When Cs₂TeCl₄Br₂ (I4/mmm) is calculated with HSE06, the lattice constant a is 7.773 Å, the lattice constant c is 10.77 Å, the density is 3.546 g/cm³ and the mean distance to the nearest neighbour is 2.871 Å.
When Cr₂NbWN₄ (P3m1) (+0.8% (0001) biaxial strain) is calculated with r2SCAN, the lattice constant a is 3.183 Å, the lattice constant c is 10.34 Å, the density is 7.999 g/cm³, the mean distance to the nearest neighbour is 1.922 Å, the shortest distance from W to its first shell of neighbours is 1.995 Å and the longest distance from W to its first shell of neighbours is 2.145 Å.
When cubic SrVO₃ (Pm3̄m) is calculated with PBEsol, the lattice constant a is 3.816 Å, the density is 5.575 g/cm³, the mean distance to the nearest neighbour is 2.066 Å, the shortest distance from O to its first shell of neighbours is 1.908 Å and the longest distance from O to its first shell of neighbours is 1.908 Å. Experimentally, SrVO3 (Pm-3m) has a = 3.841 Å (diffraction).
When KAgCl3 (R-3c) (started as R-3c) is calculated with r2SCAN, the lattice constant a is 7.159 Å, the lattice constant c is 17.27 Å, the density is 3.292 g/cm³, the mean distance to the nearest neighbour is 2.684 Å and the shortest distance from Ag to another atom is 2.538 Å.
When TiFeIrZn (F4̄3m) (spin-parallel state) is calculated with PBEsol, the lattice constant a is 5.933 Å, the density is 11.49 g/cm³ and the mean distance to the nearest neighbour is 2.569 Å.
We ran r2SCAN on TaNb11 (Immm) (+0.5% biaxial strain in the (010) plane) and found that its lattice constant a is 4.685 Å, its lattice constant b is 9.313 Å, its lattice constant c is 9.920 Å, its density is 9.231 g/cm³, its mean distance to the nearest neighbour is 2.844 Å and its shortest distance from Nb to its first shell of neighbours is 2.836 Å.
When Ge5Si2 (R3m) (at 4.5 GPa) is calculated with r2SCAN, the lattice constant a is 3.894 Å, the lattice constant c is 66.72 Å, the density is 4.767 g/cm³, the mean distance to the nearest neighbour is 2.372 Å, the shortest distance from Ge to its first shell of neighbours is 2.357 Å and the longest distance from Ge to its first shell of neighbours is 2.416 Å.
We ran HSE06+D3 on C₄H₂₀Cl₆Ir₂O₆ (P1̄) (+3% axial strain in the [100] direction) and found that its lattice constant a is 7.339 Å, its lattice constant b is 7.419 Å, its lattice constant c is 8.500 Å, its density is 2.952 g/cm³, its mean distance to the nearest neighbour is 1.286 Å and its shortest distance from C to its first shell of neighbours is 1.080 Å. Experiment gives C4H20Cl6Ir2O6 (P-1) a = 7.144, b = 7.488, c = 8.636 Å (single crystal, 100 K, single-crystal X-ray diffraction, on the paper's own axes).
We ran r2SCAN on HfNi₂Al₅ (I4/mmm) (-3% (001) biaxial strain) and found that its lattice constant a is 3.859 Å, its lattice constant c is 14.72 Å, its density is 6.526 g/cm³, its mean distance to the nearest neighbour is 2.480 Å, its shortest distance from Ni to its first shell of neighbours is 2.397 Å and its longest distance from Ni to its first shell of neighbours is 2.737 Å.
We ran r2SCAN+D3(BJ) on C6H5ClN2 (P-1) and found that its lattice constant a is 6.359 Å, its lattice constant b is 7.324 Å, its lattice constant c is 8.116 Å, its density is 1.475 g/cm³ and its mean distance to the nearest neighbour is 1.171 Å. When it is measured, a = 6.617, b = 7.655, c = 8.35 Å (single crystal, 123 K, single-crystal X-ray diffraction, on the paper's own axes).
When LiLa2NbO6 (P21/c) (+1.2% biaxial strain in the (001) plane) is calculated with HSE06, the lattice constant a is 5.667 Å, the lattice constant b is 5.861 Å, the lattice constant c is 9.640 Å, the density is 6.045 g/cm³, the mean distance to the nearest neighbour is 2.077 Å and the shortest distance from La to its first shell of neighbours is 2.395 Å. When LiLa2NbO6 (P21/c) is measured, a = 5.616, b = 5.767 Å (293 K, neutron powder diffraction, on the paper's own axes).
We ran HSE06 on BaMg₂P₂ (I4/mmm) and found that its lattice constant a is 4.222 Å, its lattice constant c is 13.39 Å, its density is 3.448 g/cm³ and its mean distance to the nearest neighbour is 2.767 Å.
We ran r2SCAN on CdHfF₆ (P4/mmm) (-1.5% (001) biaxial strain) and found that its lattice constant a is 4.127 Å, its lattice constant c is 8.916 Å, its density is 4.428 g/cm³, its mean distance to the nearest neighbour is 2.004 Å, its shortest distance from F to its first shell of neighbours is 1.906 Å and its longest distance from F to its first shell of neighbours is 2.063 Å.
When Sr₂Au₃Ag₄ (Fmmm) (-0.75% axial strain in the [001] direction) is calculated with r2SCAN, the lattice constant a is 5.565 Å, the lattice constant b is 9.750 Å, the lattice constant c is 14.37 Å, the density is 10.21 g/cm³, the mean distance to the nearest neighbour is 2.875 Å and the shortest distance from Sr to its first shell of neighbours is 3.254 Å.
We ran r2SCAN on La₄Co₂ZnCd₂ (Pm) (+3% (001) biaxial strain) and found that its lattice constant a is 7.774 Å, its lattice constant b is 3.972 Å, its lattice constant c is 7.948 Å, its density is 6.965 g/cm³, its mean distance to the nearest neighbour is 2.790 Å and its shortest distance from Cd to its first shell of neighbours is 3.000 Å.
We ran r2SCAN on YLu₅Ru₄Ni₂ (I4/mmm) and found that its lattice constant a is 4.720 Å, its lattice constant c is 19.62 Å, its density is 11.29 g/cm³ and its mean distance to the nearest neighbour is 2.845 Å.
We ran PBEsol on MnIrZn₄ (C2/m) and found that its lattice constant a is 8.935 Å, its lattice constant b is 4.204 Å, its lattice constant c is 5.286 Å, its density is 10.54 g/cm³, its mean distance to the nearest neighbour is 2.476 Å and its β of the conventional cell is 126.2 °.
When Sc₃TeS₂ (P3̄m1) (-1.5% (0001) biaxial strain) is calculated with r2SCAN+D3(BJ), the lattice constant a is 3.702 Å, the lattice constant c is 22.13 Å, the density is 4.128 g/cm³, the mean distance to the nearest neighbour is 2.661 Å, the shortest distance from Te to its first shell of neighbours is 2.865 Å and the longest distance from Te to its first shell of neighbours is 2.945 Å.
When MgTl₂CdF₆ (P4/mmm) (at p = 3 GPa) is calculated with HSE06, the lattice constant a is 4.258 Å, the lattice constant c is 8.409 Å, the density is 7.182 g/cm³ and the mean distance to the nearest neighbour is 2.225 Å.
We ran r2SCAN on FeNi₉Zn₂ (P4/mmm) and found that its lattice constant a is 3.530 Å, its lattice constant c is 10.56 Å, its density is 9.019 g/cm³, its mean distance to the nearest neighbour is 2.481 Å, its shortest distance from Zn to its first shell of neighbours is 2.495 Å and its longest distance from Zn to its first shell of neighbours is 2.517 Å.
We ran r2SCAN on Ti2WAl2 (C2/m) (at 10 GPa) and found that its lattice constant a is 12.68 Å, its lattice constant b is 4.375 Å, its lattice constant c is 2.757 Å, its density is 7.392 g/cm³, its mean distance to the nearest neighbour is 2.604 Å and its shortest distance from Ti to its first shell of neighbours is 2.639 Å.
When Mn3NbHg8 (P3m1) (at 10 GPa) is calculated with PBEsol, the lattice constant a is 5.491 Å, the lattice constant c is 8.645 Å, the density is 13.70 g/cm³, the mean distance to the nearest neighbour is 2.712 Å and the mean distance from the Hg site to its first shell of neighbours is 2.915 Å.
When MoWN₂ (P6̄m2) (at p = 10 GPa) is calculated with r2SCAN, the lattice constant a is 2.834 Å, the lattice constant c is 17.14 Å, the density is 12.86 g/cm³, the mean distance to the nearest neighbour is 2.161 Å, the shortest distance from Mo to its first shell of neighbours is 2.162 Å and the longest distance from Mo to its first shell of neighbours is 2.204 Å.
When Ba₃La₆CoCu₂ (P3̄1m) is calculated with r2SCAN, the lattice constant a is 7.402 Å, the lattice constant c is 9.870 Å, the density is 5.076 g/cm³ and the mean distance to the nearest neighbour is 3.159 Å.
We ran PBEsol on Pd₂InPb₃ (Fmm2) and found that its lattice constant a is 5.773 Å, its lattice constant b is 9.496 Å, its lattice constant c is 9.687 Å, its density is 11.87 g/cm³ and its mean distance to the nearest neighbour is 2.894 Å.
We ran r2SCAN+D3(BJ) on Hf₂NbSnS₈ (P2/m) and found that its lattice constant a is 5.863 Å, its lattice constant b is 3.560 Å, its lattice constant c is 12.52 Å, its density is 5.241 g/cm³, its mean distance to the nearest neighbour is 2.508 Å and its β of the conventional cell is 90.08 °.
When KRhSe2 (R-3m) (-1% uniaxial strain along [0001]) is calculated with HSE06, the lattice constant a is 3.836 Å, the lattice constant c is 21.29 Å, the density is 5.508 g/cm³, the mean distance to the nearest neighbour is 2.696 Å, the shortest distance from Se to its first shell of neighbours is 2.518 Å and the longest distance from Se to its first shell of neighbours is 2.518 Å.
We ran r2SCAN on Cu3ZnAl2 (Imma) and found that its lattice constant a is 4.132 Å, its lattice constant b is 5.952 Å, its lattice constant c is 12.40 Å, its density is 6.750 g/cm³ and its mean distance to the nearest neighbour is 2.539 Å.
We ran r2SCAN+D3(BJ) on C₄H₄N₈O₂ (P2₁/c) and found that its lattice constant a is 7.606 Å, its lattice constant b is 6.304 Å, its lattice constant c is 7.722 Å, its density is 1.844 g/cm³, its mean distance to the nearest neighbour is 1.169 Å and its β of the conventional cell is 107.5 °. In experiments on C4H4N8O2 (P21/c), a = 7.581, b = 6.325, c = 7.891 Å (single crystal, 153 K, single-crystal X-ray diffraction, on the paper's own axes).
We ran r2SCAN on ruthenia (RuO₂) (C2/m) (+0.5% (001) biaxial strain) and found that its lattice constant a is 14.02 Å, its lattice constant b is 3.114 Å, its lattice constant c is 4.610 Å, its density is 6.597 g/cm³, its mean distance to the nearest neighbour is 1.938 Å and its shortest distance from O to its first shell of neighbours is 1.912 Å. In the lab, unstrained RuO2 (tetragonal, P42/mnm) shows a density of 6.97 g/cm³ (relative density).
We ran r2SCAN on Y₂WMoSi₂C (Cm) (+2% axial strain in the [001] direction) and found that its lattice constant a is 11.17 Å, its lattice constant b is 3.792 Å, its lattice constant c is 7.274 Å, its density is 7.035 g/cm³, its mean distance to the nearest neighbour is 2.303 Å and its shortest distance from C to its first shell of neighbours is 1.997 Å.
When C₂H₆Zn (P2₁/c) (at p = 1 GPa) is calculated with HSE06+D3, the lattice constant a is 6.872 Å, the lattice constant b is 7.090 Å, the lattice constant c is 7.622 Å, the density is 1.962 g/cm³, the mean distance to the nearest neighbour is 1.185 Å and the shortest distance from H to its first shell of neighbours is 1.090 Å.